Simulation summary

A neutral La-on-In antisite (next to 6 In, 6 La and 2 Sr) in SrLa5In6 in Immm (24-atom cell) was studied in r²SCAN+SOC, where its DOS near EF (about ±0.4 eV) equals 0.758 states/eV per atom.
The (0 1 0) face of lanthanum ruthenium telluride (La₃RuTe) in C2/m, monoclinic (6.5 Å film) was studied in hybrid DFT (HSE06), where its DOS near EF (about ±0.2 eV) equals 0.737 states/eV per atom.
Within hybrid DFT (HSE06), Ge on the P site in a sheet of CaPS₃ (1 in 6) (remark: doubtful: the cell's symmetry or starting geometry may have kept it from a lower structure) is found to have an ionization potential of 7.40 eV.
Within PBE0, Sc3Al3WO12 in R3 is found to have a computed largest eigenvalue gap in the neighborhood of the Fermi level of 5.659 eV and a computed ε(lowest unoccupied) − ε(highest occupied) of 5.659 eV.
Bi substituting for Mn in quadruple perovskite CaCu3Mn4O12 in Im-3 (1 in 8) was studied in DFT (r2SCAN) (remark: doubtful: the moment doesn't fit the electron count, so bands are partly filled on this k-mesh), where its cell spin magnetic moment equals 27.87 μ_B and its maximum local spin moment equals 2.948 μ_B.
Within TM, Ga on the Cd site (site 1 of 5) in Cd₅HgS₃Se₃ in Cm, monoclinic (1 in 15) (remark: doubtful: it includes the strain energy of another functional's geometry) is found to have an energy of substitution of 0.46 eV.
the Ca-Rh-Sn compound CaRhSn₂ in Cmcm, orthorhombic was studied in MACE-MPA-0 (machine-learned potential), where its volume per atom equals 22.9 A^3/atom.
Within DFT (r2SCAN), lithium scandium rhodium antimonide (LiScRhSb) in F4̄3m, cubic is found to have an a-axis lattice constant of 6.407 angstrom.
Sb on the Ge site in GeSi₂ in P6₃/mmc, hexagonal (1 in 12) was studied in rev-vdW-DF2 (remark: doubtful: it includes the strain energy of another functional's geometry), where its energy of substitution equals 0.97 eV.
Within DFT (r2SCAN), Ag on the Rh site (site 2 of 2) in Ir-Rh compound Ir₅Rh₃ in P4/mmm, tetragonal (8.33% Ag) is found to have an a-axis lattice constant of 2.716 angstrom, a unit-cell parameter c of 15.39 angstrom, an average distance from the dopant site to its 12 nearest neighbors of 2.748 angstrom and a ΔV/V (per-atom volumes) of 0.619 %.
Within DFT-PBEsol, ordered Ag₂Cd₀.₅Hg₀.₅SiSeTe₃ in Cm, monoclinic (remark: doubtful: it relaxed to a cell whose proportions differ from the given one's by over 8%) is found to have a mixing enthalpy with respect to P1 Ag₂CdSiSeTe₃ and P1 Ag₂HgSiSeTe₃ of 0.213 meV per atom.
A neutral Tl-on-Rb antisite in rubidium sodium thallium fluoride (Rb₂NaTlF₆) in Fm3̄m, cubic (40-atom cell, from the pure elements) was studied in WC (remark: doubtful: it includes the strain energy of another functional's geometry), where its ΔEf equals 2.41 eV.
The (0001) surface of Mg3BN3 in P63/m (4.5 Å film) was studied in DFT-PBEsol, where its computed band-gap energy equals 1.84 eV.
Within hybrid DFT (HSE06), P on the S site (site 4 of 4) in zirconium cobalt sulfide (Zr₂CoS₄) in Cm, monoclinic (25% P) is found to have a cell spin magnetic moment of 2.016 μ_B and a maximum local spin moment of 1.984 μ_B.
The (0 0 1) face of hafnium germanide (HfGe) in Fm3̄m, cubic (10.7 Å film) was studied in WC, where its computed band-gap energy equals 0.00 eV. When bulk HfGe (Pnma) is measured, the band gap is 0 eV (metallic, no gap).
The (1 1 0) face of Fe-Co compound FeCo₅ in P4/mmm, tetragonal (3.5 Å film) was studied in hybrid DFT (HSE06) (remark: doubtful: it includes the strain energy of another functional's geometry), where its surface energy equals 1.91 J/m².